First-principles data

r2SCAN meta-GGA gives the (10-12) face of LiNiGe (P63/mmc) (no spin) a work function φ of 3.92 eV. r2SCAN meta-GGA gives the (100) face of TiVGaGeC (Pnma) a surface formation energy of 1.37 J/m^2. DFT-LDA predicts that SmRu2Si2 (I4/mmm) has an atomic volume of 16.3 Å³ per atom. HSE06 hybrid DFT predicts that Na2ThMoO6 (Pna21) has a calculated smallest direct band-gap energy E_g,dir of 4.43 eV. r2SCAN+U gives the (010) face of LuWO4 (P2/c) a NH3 adsorption energy (ΔE_ads) at a cationic metal or metalloid center of -1.12 eV. DFT (PBEsol) predicts that Sc2AlC (P63/mmc) has a K_0 of 92 GPa. a calculation of effective masses (r2SCAN on HSE06's structure, without spin-orbit coupling) gives CaScAl3O7 (P-1) an abs(E_v↑ − E_v↓) of 0.00 eV. r2SCAN meta-GGA predicts that InBH4 (P42/nmc) has a high-frequency dielectric constant ε_∞ (r2SCAN) of 3.98. r2SCAN meta-GGA gives the (102) face of LaB2C2 (P4/mbm) a surface formation energy of 1.73 J/m^2. r2SCANh predicts that ZnAl31As31Po (R3m) has an atomic volume of 23.0 Å³ per atom. DD-RSH-CAM with spin-orbit coupling predicts that RbHgBr3 (P4/mmm) has a calculated energy gap of 2.88 eV. In the lab, Ag2Zr(SeO3)2F2 (Cmce) shows a volume of 13.97 Å³/atom (293 K, diffraction). HSE06 hybrid DFT gives Ag2Zr(SeO3)2F2 (Cmce) an atomic volume of 14.6 Å³ per atom. Measurements on Ta0.5Hf0.5C (alloy, rock salt, Fm-3m) find a density of 13.6 g/cm³ (X-ray diffraction). r2SCAN meta-GGA predicts that HfTaC2 (P4/mmm) has a mass per unit volume of 13.58 g cm⁻³, an energy relative to the most stable decomposition products of 28 meV/atom, an atomisation energy per atom of 8.30 eV per atom and a N(E_F) of 0.26 per eV per atom. r2SCAN meta-GGA gives Sc5Ti2B8C2H2 (R-3m) an elongation of the equilibrium crystal habit of 1, a flatness of the Wulff polyhedron of 5.52, a Wulff area ratio A_{hkl}/A_total for the dominant form of 73 %, a Wulff-averaged surface energy of 0.85 J/m^2 and a formation energy at a particle size of 5 nm of -0.722 eV per atom. r2SCAN meta-GGA predicts that Hf2TaNbC4 (P2/m) has an E_f of -0.91 eV per atom. the study of a defect (r2SCAN+rVV10, against HSE06's band edges) predicts that interstitial H in AgCdAlTe3 (Cm) has a ΔE_f of the defect at midgap under optimal growth conditions for its formation of 1.37 eV. DFT-LDA gives ThPdSn (Pnma) an E_f of -0.85 eV per atom. DFT (PBEsol) gives the (112) face of HfAl2Ge (I4/mmm) a surface formation energy of 1.19 J/m^2. HSE06 hybrid DFT predicts that Cs2Rb3Sr2Ta2O8F3 (P-1) has a calculated smallest direct band-gap energy E_g,dir of 5.03 eV. r2SCAN+rVV10 gives MnHf3Se7 (P-3) an atomic volume of 24.1 Å³ per atom. r2SCAN meta-GGA gives Sc2Zr2C2NHF (R3m) an E_f of -1.63 eV per atom. HSE06 hybrid DFT gives Gd7LuSi6O24 (R3) an E_f of -3.31 eV per atom. HSE06 hybrid DFT gives Li3NbS4 (P-43m) a calculated smallest direct band-gap energy E_g,dir of 4.08 eV. r2SCAN+rVV10 gives ordered GeSe0.5S0.5 (R3m) an atomic volume of 22.4 Å³ per atom.